Calculated properties

Calculations on tetragonal Mn4Ni5 [I4/mmm] (-3% biaxial strain in the (001) plane) with CHGNet 0.3.0 (machine-learned potential) (remark: not the ground state) yield a volume of 11.6 Å³/atom.

With r2SCAN, we obtain for rhombohedral Be2Zn3S5 [R3m] a volume of 17.5 Å³/atom.

Calculations on MnCo2Al2Ga2 [P4mm] with PBEsol yield a volume of 12.9 Å³/atom.

Calculations on ZrNi4Sb [F-43m] with r2SCAN yield a net magnetic moment of 0.18 μB/atom.

Calculations on Ba2LaTaO6 [R-3] (+0.75% uniaxial strain along [1-100]) with r2SCAN yield an energy relative to the unstrained cell of -0.464 meV/atom and a uniaxial stress, positive in tension of 0.566 GPa.

With r2SCAN, we obtain for monoclinic ordered Mg0.25Zn0.75Se [Cm] (Cm order with 46% unlike pairs) a formation energy of -0.99 eV/atom.

With rev-vdW-DF2, we obtain for trigonal Ta2AgTe4 [P3m1] a density of states within about 0.2 eV of the Fermi level of 0.618 states/eV per atom.

Calculations on tetragonal Ga2Te5 [I4/m] (+2.25% shear strain between [001] and [100]) with SCAN (remark: doubtful) yield a mean electron effective mass of 0.20 m_e.

Calculations on monoclinic Bi3SbV4O16 [P2] (-1.6% biaxial strain in the (100) plane) with HSE06 yield a calculated smallest direct gap of 2.985 eV.

Calculations on Co8Ag [I4/mmm] with MACE-MPA-0 (machine-learned potential) (remark: without LO-TO splitting) yield a highest zone-center phonon frequency of 231 cm-1.

With rev-vdW-DF2, we obtain for orthorhombic NaBa2Sr2B3N6 [Fmmm] a formation energy of -1.18 eV/atom.

With SCAN, we obtain for cubic Laves phase TiCo2 (remark: doubtful: it includes the strain energy of another functional's geometry) a formation energy of -0.22 eV/atom.

Calculations on cubic Ba4Pd [Pm-3m] with LDA (remark: doubtful: it includes the strain energy of another functional's geometry) yield a formation energy of -0.16 eV/atom.

With HSE12s, we obtain for trigonal Pt2Al3 [P-3m1] (+2% uniaxial strain along [11-20]) a calculated band gap of 0.00 eV.

With HSE06, we obtain for monoclinic C4H14Br2CoN2O6 [P21/c] a largest spin moment on one atom of 2.708 μB.

Calculations on MnN [I4/mmm] with mBEEF yield a density of states within about 0.4 eV of the Fermi level of 0.301 states/eV per atom and a largest spin moment on one atom of 3.450 μB. In experiments on MnN (theta-MnN, tetragonally distorted NaCl type, I4/mmm), the ordered moment is 3.3 μB (for Mn, 300 K, neutron powder diffraction).